DFT results

beta-copper aluminum dioxide was studied in r²SCAN, where its net magnetic moment equals 0.00 μB per atom.
Within r²SCAN, Cd15SnGe16N32 (P1) (temperature: 300, carriers: holes, doping: 19) is found to have a theoretical band gap of the bands used of 0.93 eV.
Measurements on Zn2TiO4 (P4322) find a volume of 10.81 Å³/atom (diffraction). rhombohedral dizinc titanate (No. 148) was studied in HSE06, where its volume equals 13.9 Å³ per atom.
Within r²SCAN, Ba6Ti4Nb4O19 (Fmm2) is found to have a shear modulus of 79 GPa and a Young's modulus of 198 GPa.
monoclinic Ag2HgGeTe3S (No. 8) was studied in HSE06, where its theoretical band gap equals 0.75 eV.
Within PBEsol, at the ground state's structure, Li16BaLa7Al7SiO32 (I-4) is found to have an estimated depth of Ce³⁺'s 5d level below the conduction band of 0.68 eV.
Within r²SCAN+rVV10, cubic CuAt (No. 216) is found to have a net magnetic moment of 0.00 μB per atom.
Within PBEsol, the (11-20) face of hexagonal Mo2ZnN (No. 194) is found to have a surface energy of 2.08 J/m².
Within r²SCAN, In3GaN4 (Pmc21) is found to have a volume of 14.4 Å³ per atom.
The (10-17) face of rhombohedral Cr3Ge2O7Cl3 (No. 160) was studied in r²SCAN+U+rVV10 (remark: may be polar), where its surface energy equals 0.61 J/m².
Within r²SCAN, La3AsN (Pnma) (remark: the magnetic order is undecided) is found to have a net magnetic moment of 0.21 μB per atom.
The (1 1 0) face of monoclinic disodium dimolybdate (No. 12) was studied in PBEsol, where its ionization potential equals 7.37 eV.
The (1 0 0) face of monoclinic Cu2SiSe3 (No. 9) was studied in r²SCAN, where its surface energy equals 0.34 J/m².
The (01-12) face of rhombohedral lead hafnium oxide (No. 161) was studied in r²SCAN, where its surface energy equals 1.11 J/m².
LiMgCd3InO6 (Fdd2) was studied in r²SCAN, where its density equals 6.79 g/cm³, its energy above competing phases equals 50 meV/atom and its cohesive energy equals 3.87 eV/atom.
Within r²SCAN+U, the (0001) face of rhombohedral Mn2CrTaO6 (No. 155) is found to have a surface energy of 1.45 J/m².